{"formula": "orthorhombic bismuth trifluoride (BiF₃)", "sg": "Cmcm", "xc": "GGA-PBEsol", "volume per atom [Å³ per atom]": 13.5, "lab value": "BiF3 (Fm-3m): volume 12.09 Å³/atom (295 K, diffraction)"}
{"formula": "trigonal Sc₂S", "sg": "P3̄m1", "case": "+3.6% uniaxial deformation along [11̄00]", "xc": "PET-MAD-S 1.6 (machine-learned potential)", "volume per atom [Å³ per atom]": 21.1}
{"formula": "alpha-PbO2-type GeO2", "sg": "Pbcn", "xc": "TM", "volume per atom [Å³ per atom]": 9.3, "lab value": "GeO2 (P42/mnm): volume 9.22 Å³/atom (diffraction)"}
{"formula": "hexagonal Fr₆Se₂IBr", "sg": "P6̄m2", "case": "-2% equibiaxial strain in (0001)", "xc": "GGA-PBEsol", "volume per atom [Å³ per atom]": 54.9}